DFT results

crystal & space group & case & functional & remark & result & lab value \\
\hline
PdCu$_{19}$ & P4/mmm & Li-for-Cu substitution ($\mathrm{Li_{Cu}}$) (site 3 of 8), 2.63% Li substitution & r2SCAN & doubtful: differences from other cells or methods may come from unequal k-meshes, smearings or other settings & a 3.611 angstrom; c-axis length 17.86 angstrom & - \\
SrLaAgSe$_3$ & P2$_1$/m & (010) surface plane, 8.5-Å-thick slab & HSE06 & - & calculated smallest direct gap 2.540 eV & - \\
Te & Pm-3m & (001) surface, 13.0 Å film & HSE06 & - & calculated E$_{gap}$ 0.0 eV & bulk Te (P3121): band gap = 0.34 eV (crystalline Te) \\
shcherbinaite (vanadium(V) oxide) & - & Mn-for-vanadium substitution ($\mathrm{Mn_{V}}$), site fraction 1/8 & TM & - & calculated max. energy gap near E$_F$ 0.906 eV; calculated occupied-unoccupied gap 0.625 eV & undoped V2O5 (orthorhombic alpha-V2O5, Pmmn): optical gap = 2.47 eV (powder, UV-Vis absorption) \\